First-principles data

Compound; Symmetry; Functional; Volume [Å³ per atom]; experiment
orthorhombic SnZnCo; No. 40; r²SCAN+rVV10; 16.5; -
orthorhombic Al6Pt2CaSr; No. 38; PET-OMAD-S (machine-learned potential); 19.9; -
A15 PdV3; -; HSE06; 13.5; volume 13.96 Å³/atom (diffraction)
rhombohedral Hg3ZnMg4F8; No. 166; r2SCAN; 16.8; -
orthorhombic Au2Hf8SiGeC4; No. 44; r²SCAN+D3(BJ)-ATM; 15.9; -
BaN3Cl; P21/m; mBEEF; 20.2; -
Ti3CoRu2Si3; Amm2; SevenNet-0 (machine-learned potential); 13.9; -
orthorhombic PdNiPt4Fe8; No. 38; PBEsol; 12.6; -
monoclinic Sn3CaGeO9; No. 5; HSE06; 14.4; -
monoclinic AlGa4In2ScAs8; No. 6; r2SCAN; 24.9; -
tetragonal Th2Ge; No. 140; PBEsol; 26.7; -
triclinic Ni2Ba2As2N; No. 2; r2SCAN; 21.1; -
tetragonal Ga4NbTiV4; No. 83; r2SCAN; 14.8; -
tetragonal Al2Ru4Sc5Lu; No. 139; PET-OMAD-S (machine-learned potential); 17.2; -
orthorhombic AuBa2Se; No. 63; r2SCAN; 35.6; -
hexagonal PbZnCa; No. 186; r2SCAN; 24.8; -
tetragonal barium molybdate; -; PET-OMAD-S (machine-learned potential); 16.5; volume 16.67 Å³/atom (298 K, diffraction)
monoclinic MgBa2O3; No. 15; rigid-ion Morse (force field); 17.6; -
rhombohedral Pd3NiFeZr; No. 160; r2SCAN; 15.4; -
monoclinic MnCr3O8; No. 8; r²SCAN0; 10.6; -
tetragonal SnAg2MgSe4; No. 121; PBEsol; 26.8; -
orthorhombic HgCd2SeTe2; No. 36; r2SCAN; 33.2; -
monoclinic Bi3Ba2SbO8; No. 8; MACE-MPA-0+D3(BJ) (machine-learned potential); 21.3; -
tetragonal K2RbH2F; No. 139; HSE06; 22.8; -